Computed values

| crystal | symmetry | system | expt. | functional | result |
|---|---|---|---|---|---|
| Ba2BiTaO6 | R-3 | +3.6% shear strain between [1-100] and [0001] | Ba2BiTaO6 (R-3): band gap = 3.2 eV (film, 40 nm, optical absorption) | HSE | calculated smallest direct gap 3.628 eV; strain energy per atom 2.423 meV/atom; τ_shear 1.733 GPa |
| LiLuPtGe (lithium lutetium platinum germanide) | F-43m | - | - | HSEsol | calculated smallest direct gap 1.188 eV; directionally averaged hole effective mass (harmonic mean) 0.202 m_0 |
| Al6N5Sb | R3 | - | - | HSE | formation energy per atom -0.9 eV per atom |
| intermetallic FeCoSn | P6_3/mmc | - | a = 4.189, c = 5.208 Å (polycrystal, 295 K, powder X-ray diffraction) | GGA-PBEsol | mass per unit volume 9.422 g/cc; average distance from each atom to its closest neighbor 2.512 Å; unit-cell parameter a 4.294 Å; lattice constant c 5.154 Å; average distance from the Sn site to its 11 nearest neighbors 2.669 Å |